Computed values

In experiments on unstrained GaP0.5As0.5 (alloy, F-43m), the band gap is 2.0 eV (300 K).
Task: estimate the HSE06 result for rhombohedral ordered GaP0.5As0.5 [R3m] (in the unit cell of In2PAs).
Answer: theoretical energy band gap 0.00 eV

Q: What does SevenNet-0 (machine-learned potential) give for monoclinic ordered Sr0.5Ca0.5Ni2As2 [C2/m] (+3% [100] uniaxial strain)?
A: The E(ε) − E(0) is 2.465 meV atom⁻¹ and the uniaxial stress (tension positive) is 1.521 GPa.

Q: What does PBE give for V2Al [P42/mnm] (-2.4% biaxial strain in the (001) plane)?
A: The unit-cell edge length a is 9.167 angstrom, the c-axis length is 4.849 angstrom, the D_calc is 5.252 g/cm³, the nearest-neighbor distance averaged over all atoms is 2.470 angstrom, the minimum first-shell coordination distance d_min of Al is 2.520 angstrom and the longest center-to-vertex distance in the Al coordination polyhedron is 2.871 angstrom.

Experiment gives unstrained SnS (orthorhombic layered, Pnma) a smallest direct gap of 1.33 eV (single crystal, 300 K, spectroscopic ellipsometry).
Q: What does HSE06@PBE give for alpha-SnS [Pnma] (-1.2% biaxial strain in the (100) plane)?
A: The theoretical minimum direct band gap is 1.424 eV.

Task: estimate the PBEsol result for tetragonal CaTi2SnO6 [P4/mmm].
Answer: theoretical minimum direct band gap 1.661 eV

Task: estimate the PBE result for hexagonal MoSiC2 [P63mc] (ε_biax = +2% in the (0001) plane) (remark: without LO-TO splitting).
Answer: highest Γ-point phonon frequency 721 1/cm

Q: What does PET-OMAD-S (machine-learned potential) give for tetragonal HfNb4N5 [I4/mmm] (external pressure of 12 GPa)?
A: The mean atomic volume is 10.3 A^3/atom.

Task: estimate the PBEsol result for rhombohedral ScAlGa2O6 [R3].
Answer: formation energy -2.64 eV per atom

Q: What does vdW-DF-C09 give for rhombohedral MgNiTi2O6 [R3] (external pressure of 2.5 GPa)?
A: The total magnetic moment per atom is 0.20 μ_B/atom.

Q: What does PBEsol+D3 give for orthorhombic LiSe2O2Cl [Imm2]?
A: The effective mass of electrons is 1.17 m_e.

Task: estimate the PBEsol result for hexagonal hafnium mononitride [P63/mmc] (remark: doubtful).
Answer: average electron speed at the Fermi level 5.088 10⁵ m/s

Task: estimate the SCAN result for trigonal Ti2YScO6 [P3m1] (external pressure of 1.5 GPa).
Answer: electronic DOS in a window of about ±0.2 eV centered on the Fermi energy 0.365 states/eV per atom, spin polarisation in the vicinity of the Fermi level 100 % and maximum atom-resolved spin moment 0.953 μ_B

Task: estimate the PBE+D3(BJ) result for trigonal ordered MoS0.25Se1.75 [P3m1] (ε_biax = +1% in the (0001) plane).
Answer: unit-cell edge length a 3.291 angstrom, c-axis length 25.16 angstrom, D_calc 6.816 g/cm³, nearest-neighbor distance averaged over all atoms 2.512 angstrom, minimum first-shell coordination distance d_min of Se 2.528 angstrom and longest center-to-vertex distance in the Se coordination polyhedron 2.537 angstrom

Q: What does LDA give for orthorhombic RuCoPtSi6 [Imm2] (ε_biax = +1.5% in the (100) plane)?
A: The electronic DOS in a window of about ±0.2 eV centered on the Fermi energy is 0.264 states/eV per atom.

As measured, Ga2AlN3 (alloy, P63mc) has a band gap of 4.09 eV (film, photoluminescence peak).
Task: estimate the PBE result for trigonal Ga2AlN3 [P3m1] (external pressure of 12 GPa).
Answer: theoretical energy band gap 2.74 eV

Task: estimate the MACE-MPA-0+D3(BJ) (machine-learned potential) result for sulvanite Cu3NbTe4 [P-43m].
Answer: formation energy -0.19 eV per atom

Measurements on TiN (Fm-3m) find a bulk modulus of 277 GPa.
Q: What does PBE give for osbornite (titanium mononitride)?
A: The bulk modulus B is 280 GPa.

Task: estimate the SCAN result for trigonal carborundum [P3m1].
Answer: electronic DOS in a window of about ±0.4 eV centered on the Fermi energy 0.203 states/eV per atom

Q: What does LDA give for hexagonal TiSSe [P63mc] (in the unit cell of MoSSe)?
A: The electronic DOS in a window of about ±0.2 eV centered on the Fermi energy is 0.449 states/eV per atom.

Q: What does BLYP give for MoV3O8 [C2/m] (remark: doubtful: it includes the strain energy of another functional's geometry)?
A: The formation energy is -2.37 eV per atom.

Q: What does PBE give for monoclinic BaGa2As2 [P21/c] (external pressure of 4.5 GPa) (remark: doubtful: the k-points may have missed a band edge, or a crossing of bands)?
A: The theoretical energy band gap is 1.17 eV.

Q: What does HSE06@PBE give for tetragonal lead zirconium oxide [P4mm] (ε_biax = -1% in the (001) plane)?
A: The theoretical minimum direct band gap is 3.787 eV.

Task: estimate the HSE06 result for an isolated sheet of GeSb2SeTe3 (ε = +1% along the shortest lattice translation, zero transverse strain) (remark: doubtful).
Answer: CBM depth below vacuum 4.76 eV

Q: What does PET-OMat-S (machine-learned potential) give for AuAg2Cd [P3m1]?
A: The mean atomic volume is 18.7 A^3/atom.

In experiments on InP (F-43m), the highest zone-centre phonon is 304 cm⁻¹ (at room temperature, by Raman scattering, on a single crystal).
Q: What does SCAN give for ZB indium(III) phosphide (remark: without LO-TO splitting)?
A: The highest Γ-point phonon frequency is 295 1/cm.

Q: What does PBEsol give for BaSrZr2O6 [P4/mmm]?
A: The theoretical energy band gap is 3.23 eV.

Q: What does r2SCAN give for KMnH3 [Pm-3m]?
A: The formation energy is -0.19 eV per atom.

When unstrained TlBiS2 (R-3m) is measured, the volume is 26.59 Å³/atom (295 K, diffraction).
Task: estimate the WC result for rhombohedral thallium bismuth disulfide [R-3m] (ε_biax = -0.75% in the (0001) plane).
Answer: mean atomic volume 25.9 A^3/atom

Task: estimate the LDA result for rock-salt ScP [Fm-3m].
Answer: bulk modulus B 111 GPa

Task: estimate the PBE result for trigonal InGaAlSb3 [P3m1] (+1.2% [11-20] uniaxial strain).
Answer: E(ε) − E(0) 0.798 meV atom⁻¹ and uniaxial stress (tension positive) 0.700 GPa

Q: What does PBE give for cubic Ru3Ge [Pm-3m] (in the unit cell of Fe3Ge)?
A: The electronic DOS in a window of about ±0.2 eV centered on the Fermi energy is 1.360 states/eV per atom and the average electron speed at the Fermi level is 3.126 10⁵ m/s.

Task: estimate the PBEsol result for rhombohedral copper(I) gallium oxide [R3m] (+1.5% [11-20] uniaxial strain).
Answer: electronic DOS in a window of about ±0.2 eV centered on the Fermi energy 0.348 states/eV per atom, E(ε) − E(0) 0.576 meV atom⁻¹ and uniaxial stress (tension positive) 1.153 GPa